B11 TiAg; r2SCAN; V/N 17 Å³/atom [measured: TiAg (P4/mmm): volume = 17.17 Å³/atom (diffraction)]
Ag2 Pt1 [P3̄m1], in the unit cell of PtCu₂; PW91+SOC; D(E) averaged from about 0.2 eV below to about 0.2 eV above E_F 0.294 states/eV per atom; average v_F 9.815 10⁵ m/s
fcc rhodium, P = 20 GPa; PET-OMAD-S (machine-learned potential); Voigt–Reuss–Hill shear modulus 225.7 GPa; Hill-averaged Young's modulus 570.0 GPa; elastic constant C11 633.8 GPa; elastic constant C12 283.5 GPa; elastic constant C44 267.5 GPa; isotropic Poisson ratio (VRH) 0.263 [measured: Rh (Fm-3m) at ambient pressure: C44 = 184 GPa (single crystal); Rh (fcc, Fm-3m) at ambient pressure: shear modulus = 147 GPa (298 K, annealed), Young's modulus = 379.06 GPa, C11 = 413 GPa (300 K), C12 = 194 GPa (300 K), Poisson's ratio = 0.26]
fluorite-type cobalt disilicide; r2SCAN; electron-phonon resistivity at 300 K 9 μΩ·cm [measured: resistivity = 15 μΩ cm (single crystal, 298 K, high residual resistivity from defects)]
antiperovskite Ca₃NSb; LDA (remark: doubtful: the gap is so narrow that the bands may be inverted); directionally averaged hole effective mass (harmonic mean) 0.113 m_0
B3 beryllium sulfide; PET-OMAD-S (machine-learned potential); V/N 14 Å³/atom
ordered AlAs₀.₅Sb₀.₅ [P4̄m2], uniaxial strain ∥ [001]: -2.4%; GW (G₀W₀@PBE); theoretical min. direct gap 1.195 eV
β1-Cu3Al [Fm-3m]; PBEsol; D(E) averaged from about 0.2 eV below to about 0.2 eV above E_F 0.269 states/eV per atom; average v_F 11.67 10⁵ m/s